Formula, Space group, System, Theory, Remark, Result, lab value
Ti₂S₃O, Amm2, -, DFT (PBEsol), -, lattice constant a 3.254 Å; lattice constant b 8.245 Å; lattice constant c 7.237 Å; density 3.557 g/cm³; mean distance to the nearest neighbour 2.166 Å; shortest distance from O to its first shell of neighbours 1.926 Å, -
CuSb₂GaTe₅, P3m1, (0001) in-plane biaxial strain of +3.6%, PBE+D3(BJ), -, volume 27.6 Å³/atom, -
hexagonal titanium diboride, -, "+3.38% shear, axes [0001] and [11̄00]", DFT (PBE), -, density of states within about 0.2 eV of the Fermi level 0.130 states/eV per atom; energy relative to the unstrained cell 7.862 meV/atom; shear stress 8.726 GPa, -
ordered W₀.₅Mo₀.₅S₂, -, "2D sheet, +0.5% in-plane uniaxial strain perpendicular to the shortest lattice vector", DFT (PBEsol), doubtful, work function 5.67 eV, -
NbSSe, -, sheet, DFT-LDA, -, density of states within about 0.2 eV of the Fermi level 0.782 states/eV per atom, -
LaIr₃, R3̄m, "ε_biax = +1.6% in the (0001) plane, all other strains zero", DFT (PBEsol), -, mean distance to the nearest neighbour 2.750 Å; shortest distance from Ir to its first shell of neighbours 2.603 Å; longest distance from Ir to its first shell of neighbours 2.766 Å, -
RbO, F4̄3m, -, WC, -, formation energy -0.46 eV/atom, Rb2O2 (Immm): formation enthalpy = -472 kJ/mol (298 K)
ordered Mg₀.₂₅Zn₀.₇₅O, Amm2, "-3.6% [010] uniaxial strain, lateral dimensions fixed", HSE06@PBE, -, calculated smallest direct gap 3.048 eV, "Mg0.25Zn0.75O (alloy, wurtzite, P63mc): band gap = 3.8 eV (film, 300 K, optical absorption)"
In2PAs, P-4m2, +2.25% uniaxial strain along [001], revPBE+D3(BJ), -, volume 26.7 Å³/atom, -
CoPd₅Br₂, -, 2D sheet, DFT (PBE), -, density of states within about 0.2 eV of the Fermi level 1.123 states/eV per atom; spin polarisation near the Fermi level -48.78 %; largest spin moment on one atom 2.276 μB, -
BiCu₂InO₄, P2/m, -, MACE-MPA-0 (machine-learned potential), -, shear modulus (Hill average) 27.36 GPa; Young's modulus (Hill average) 74.94 GPa; Poisson's ratio (Hill average) 0.369; longitudinal speed of sound in a polycrystal 4.411 km/s; transverse speed of sound in a polycrystal 2.007 km/s; elastic Debye temperature 268.8 K, -
Bi4PO4I, C2/m, +0.75% biaxial strain in the (001) plane, DFT (PBEsol), doubtful: the gap is so narrow that the bands may be inverted, electron effective mass 0.13 m_e, -
forsterite (magnesium orthosilicate), -, uniaxially strained by -1.6% along [100], DFT (r2SCAN), -, volume 10.2 Å³/atom, "unstrained Mg2SiO4 (Pnma): volume = 10.34 Å³/atom (296 K, diffraction)"
ordered Ga₀.₂₅Al₀.₇₅N, P3m1, -, DFT (PBE), -, volume 11.1 Å³/atom, -
perovskite gadolinium scandate, -, -, DFT (PBE), doubtful, electron effective mass 4.27 m_e, -
Ga₈P₃As₃Sb₂, Pm, "+5.4% shear, axes [001] and [010]", DFT (r2SCAN), -, mean distance to the nearest neighbour 2.419 Å; shortest distance from Sb to its first shell of neighbours 2.555 Å; longest distance from Sb to its first shell of neighbours 2.623 Å, -
Al₂GaP₂As, P3m1, (101̄0) in-plane biaxial strain of +1.5%, GW (G0W0@PBE), -, calculated smallest direct gap 1.848 eV, -
Y₂ScInN₄, P2/m, (001) in-plane biaxial strain of -2.4%, DFT (r2SCAN), -, electron effective mass 0.30 m_e, -
wurtzite aluminum antimonide, -, (112̄0) in-plane biaxial strain of -1%, DFT (PBEsol), -, strain normal to the (11-20) plane 0.717 %, -
La2CoIn5Ga5, I-4m2, -0.5% biaxial strain in the (100) plane, DFT (PBE), -, "density of states within about 0.4 eV of the Fermi level 0.389 states/eV per atom; energy relative to the unstrained cell 0.252 meV/atom; mean in-plane stress, positive in tension -0.363 GPa", -
Fe₇Mo, Im3̄m, using the Fe₇Co cell parameters, DFT-LDA, -, magnetic moment 1.62 μB/atom, -
Zn₃NCl₃, Pm3̄m, -, PET-OMat-S (machine-learned potential), -, bulk modulus 68 GPa, -
Mg₄PbSiO₈, F4̄3m, -, DFT (PBEsol), -, lattice constant a 8.447 Å; density 5.075 g/cm³; mean distance to the nearest neighbour 1.895 Å, -
Ru₂Ir₂Cu₃Al₇, P4mm, -, PET-OMAD-S (machine-learned potential), -, lowest optical phonon at the zone centre (negative if imaginary) 51.30 cm⁻¹, -
ordered Zr₀.₅Ti₀.₅Se₂, -, "2D sheet, +0.8% in-plane biaxial strain", GFN1-xTB (tight binding), -, "density of states at the Fermi level 0.374 states/eV per atom; energy relative to the unstrained cell 0.604 meV/atom; mean in-plane stress, positive in tension 0.357 N/m", -
WMo3Te8, Pmm2, -, HSE06@PBE, -, calculated smallest direct gap 1.214 eV, -
ordered Hf₀.₂₅Ti₀.₇₅O₂, Cmmm, -, DFT (PBEsol), without LO-TO splitting, highest zone-center phonon 799 cm-1, -
Sb₄Si₃O₁₂, I4̄3d, -, DFT-LDA, -, hole mass (harmonic mean over directions) 1.518 m_e, -
antimony trisulfide, R3̄m, -, PBE+D3(BJ), -, lowest optical phonon at the zone centre (negative if imaginary) 56.14 cm⁻¹, -
WMoSe4, P-6m2, +0.8% biaxial strain in the (0001) plane, vdW-DF, -, calculated band gap 0.83 eV, "Mo0.5W0.5Se2 (monolayer, P63/mmc): optical gap = 1.63 eV (monolayer, 12 K, photoluminescence)"
Hf₂NbN₃, P3̄m1, uniaxially strained by +4.5% along [0001], DFT (PBEsol), -, "density of states within about 0.2 eV of the Fermi level 0.330 states/eV per atom; uniaxial stress, positive in tension 14.26 GPa", -
Bi2ScAlO6, P4/mmm, -, TPSS, -, volume 12.0 Å³/atom, -